Calculated properties

At the rVV10 level, hafnium platinum sulfide (HfPtS4) [P2/m, #10] shows a calculated bandgap of 0.7 eV.
At the PBE level, the Ti-W compound Ti3W4 [Fmmm, #69] (-0.8% uniaxial strain along [001]) shows a largest Ti–ligand distance in the first coordination shell of 3.353 Å and a mean transverse normal strain of 0.259 %.
At the LDA level, zirconium titanium oxide (ZrTiO4) [P-3m1, #164] shows a V/N of 12 Å³/atom.
According to r²SCAN, FeNbO4 [F222] has a maximum local spin moment of 3.830 μB.
At the PET-MAD-S 1.6 (machine-learned potential) level, Hf2InC MAX phase [P63/mmc, #194] shows a V/N of 17 Å³/atom.
According to PBE+U, Gd2Zr3Ir3 [P63/mcm] has a magnetic moment of 1.8 μB/atom.
According to PBEsol, the Au-Ag compound AuAg2 [I4/mmm, #139] has a calculated density of 13.56 g/cm^3, an average distance from each atom to its closest neighbor of 2.806 Å, a lattice parameter along the a axis of 3.367 Å, a unit cell dimension c of 8.916 Å and a mean distance between the silver site and the 14 closest atoms of 2.990 Å.
According to LDA, niobium tungsten molybdenum germanide (NbWMo2Ge8) [Pmmm, #47] (+2% uniaxial strain along [100]) has a density of states within about 0.4 eV of the Fermi energy of 0.298 states/eV per atom.
At the PET-OMat-S (machine-learned potential) level, nickel selenide (NiSe2) [Pa-3, #205] (+1.5% biaxial strain in the (111) plane) shows a strain energy of 3.101 meV atom⁻¹ and a half-trace of the in-plane stress tensor (compression negative) of 1.869 GPa.
According to PW91, the Ti-Ag compound TiAg [Pm-3m, #221] has a V/N of 18 Å³/atom. As measured, TiAg (P4/mmm) has a volume of 17.17 Å³/atom (diffraction).
At the r²SCAN level, titanium tungsten oxide (TiWO5) [Pmn21, #31] (+0.75% shear strain between [010] and [100]) shows a strain energy of 0.141 meV atom⁻¹ and a τ_shear of 0.456 GPa.
According to PBEsol, Ge3Si [P-6m2, #187] (+1.5% uniaxial strain along [0001]) has a strain energy of 2.287 meV atom⁻¹ and a σ (uniaxial, tension positive) of 2.266 GPa.
According to WC, ilmenite-type MgSnO3 [R-3] (-1% biaxial strain in the (0001) plane) has a harmonic average of the effective mass of holes over crystal directions of 1.832 m_0, a strain energy of 2.445 meV atom⁻¹ and a half-trace of the in-plane stress tensor (compression negative) of -3.437 GPa.
At the r²SCAN level, La2ScLuO6 [Pm] shows an electron effective mass m* of 0.66 m_0.
At the revPBE level, CdMgAuSn [F-43m] shows a ΔHf of -0.1 eV atom⁻¹.
According to r²SCAN, β-GaN (+2% biaxial strain in the (001) plane) has a strain energy of 7.385 meV atom⁻¹ and a half-trace of the in-plane stress tensor (compression negative) of 5.093 GPa.